Computed values

With HSEsol, we obtain for SnBi<sub>2</sub>Te<sub>4</sub> in I-4m2 (+1% [001] uniaxial strain) a calculated band gap E<sub>g</sub> of 0.00 eV. With PBE, we obtain for VInO<sub>3</sub> in R3c a mass density of 6.162 g/cm3, an avg. NN distance r<sub>NN</sub> of 2.032 Å, a lattice parameter a of 5.346 Å, a unit-cell parameter c of 13.97 Å and a mean distance between the vanadium site and the 6 closest atoms of 2.039 Å. With SCAN, we obtain for SrLa2SnO6 in P21/c (at 6 GPa) a calculated minimum direct energy gap of 2.476 eV. Calculations on ordered Ge<sub>0.5</sub>Si<sub>2.5</sub>N<sub>4</sub> in Pm (-2% [100] uniaxial strain) with PBE yield an electron band mass of 0.46 m₀. Calculations on PbSi<sub>3</sub>C<sub>2</sub>Ge<sub>2</sub> in Cm with PBEsol yield a lattice parameter a of 10.96 Å, a b-axis lattice constant of 3.081 Å, a unit-cell parameter c of 8.619 Å, a mass density of 5.348 g/cm3, an avg. NN distance r<sub>NN</sub> of 2.099 Å and a ∠(a, c) of the conventional cell of 100.5 degrees. Calculations on PtNi3 in Pm-3m (on the lattice of MnNi3) with r2SCAN yield a density of states within about 0.2 eV of the Fermi energy of 1.190 states/eV per atom, a DOS spin polarization near E<sub>F</sub> of -74.47 % and a largest atomic spin magnetic moment of 0.808 μ_B. With PBE, we obtain for defect chalcopyrite cadmium indium telluride a mean atomic volume of 36.8 A^3/atom. In the lab, it shows a volume of 34.10 Å³/atom (diffraction). With PBE+U, we obtain for EuCo<sub>6</sub>Sn<sub>6</sub> in P6/mmm a magnetic moment of 0.46 μB per atom. With PET-OMat-S (machine-learned potential), we obtain for InGaP2 in P-4m2 (on the lattice of InGaAs2) a K<sub>0</sub> of 33 GPa. With PBE+U, we obtain for Li<sub>3</sub>Fe<sub>2</sub>F<sub>7</sub> in C2/c a lattice parameter a of 10.68 Å, a b-axis lattice constant of 5.158 Å, a unit-cell parameter c of 10.12 Å and a ∠(a, c) of the conventional cell of 101.0 degrees. With WC, we obtain for PtCuSn<sub>2</sub> in P-3m1 (+2% isotropic strain within the (0001) plane) a mean atomic volume of 20.0 A^3/atom. Calculations on NbMnCoAl in F-43m with LDA yield a lowest optical-branch frequency at the BZ center (negative for an imaginary mode) of 220.6 cm-1.